| Formula | Space group | Case | lab value | Theory | Remark | Volume [Å^3/atom] |
|---|---|---|---|---|---|---|
| ordered AlAs0.5Sb0.5 | P-4m2 | - | - | PBEsol | - | 26.0 |
| Na2HCl | R-3m | - | - | r2SCAN | - | 18.4 |
| In3BP4 | P-43m | - | - | PBE | - | 22.0 |
| AuIn8Sb | C222 | - | - | r2SCAN | - | 26.4 |
| AgCu7O4 | R-3m | - | - | WC | - | 13.0 |
| NbTi2VSi4 | Pmmm | - | - | PBEsol | - | 14.2 |
| CaCdPF | P4/nmm | - | - | PBE | - | 18.9 |
| L12 Ni3Mn | Pm-3m | - | volume 11.60 Å³/atom (diffraction) | AM05 | - | 10.7 |
| CoCu3Al5 | P2/m | at p = 4 GPa | - | EAM (force field) | - | 16.0 |
| Li2MnGaF7 | Imma | - | - | PBE+U | - | 12.8 |
| ordered Si0.5Ge0.25Sn0.25 | P-4m2 | - | - | PBEsol | - | 24.0 |
| ZrAgZnC2 | I-4m2 | at 6 GPa | - | MACE-MPA-0 (machine-learned potential) | - | 17.8 |
| WSe3 (tungsten triselenide) | P4/ncc | - | - | GFN1-xTB (tight binding) | doubtful: it relaxed to a cell whose proportions differ from the given one's by over 8% | 25.9 |
| AgHgAsS3 | Cc | +1.6% biaxial strain in the (010) plane | unstrained AgHgAsS3 (Cc): volume 21.86 Å³/atom (diffraction) | SevenNet-0 (machine-learned potential) | - | 24.4 |
| BaTiO3 (BTO) | Amm2 | (001)-plane biaxial strain: -2% | unstrained BaTiO3 (Amm2): volume 12.85 Å³/atom (diffraction) | PET-OMAD-S (machine-learned potential) | - | 12.4 |
| AuAg9InSn | P4mm | - | - | PET-OMAD-S (machine-learned potential) | - | 17.5 |
| Na3SI | Pm-3m | starting from the Pm-3m structure | - | PBEsol+D3 | - | 28.6 |
| Zr4Hf3N7 | C2/m | (001)-plane biaxial strain: +1% | - | r2SCAN | - | 12.0 |
| HgTe (mercury telluride) | F-43m | - | volume 34.01 Å³/atom (diffraction) | PET-MAD-S 1.6 (machine-learned potential) | - | 35.6 |
| MnFe2Ni9 | Cmmm | at p = 9 GPa | - | PBEsol | - | 10.3 |
| wurtzite CdSe | P63mc | - | volume 28.05 Å³/atom (diffraction) | PBE | - | 29.8 |
| ordered GeSe0.25Te0.75 | C2/m | - | - | r2SCAN | - | 25.5 |
| Li12Sc4SO11 | Amm2 | - | - | PET-OMat-S (machine-learned potential) | - | 12.1 |
| FeCo2Ga | Cmmm | (001)-plane biaxial strain: +1% | unstrained FeCo2Ga (Fm-3m): volume 11.80 Å³/atom (diffraction) | PBEsol | - | 11.5 |
| LaNbO3 | Pm-3m | - | - | SevenNet-l3i5 (machine-learned potential) | - | 13.7 |
| CsMn2P2 | I4/mmm | - | volume 23.87 Å³/atom (diffraction) | r2SCAN | doubtful: the run may have ended in a false, metastable or unconverged electronic or spin state | 21.4 |
| Hf2ZrTiO8 | P-42m | -0.75% biaxial strain in the (001) plane | - | PET-OMat-S (machine-learned potential) | - | 10.9 |
| α-cesium chloride | - | - | volume 34.84 Å³/atom (diffraction) | PBE | - | 37.2 |
| HfAgTeSe | R3m | at p = 8 GPa | - | PET-MAD-S 1.6 (machine-learned potential) | - | 21.5 |
| NiAs-type aluminum phosphide | - | - | - | LDA | - | 15.6 |
| CoAuCu2Sn4 | P2/m | (001)-plane biaxial strain: -3% | - | MACE-MPA-0 (machine-learned potential) | - | 19.3 |
| NaHgCrF6 | P42nm | - | - | PBE+U | - | 14.7 |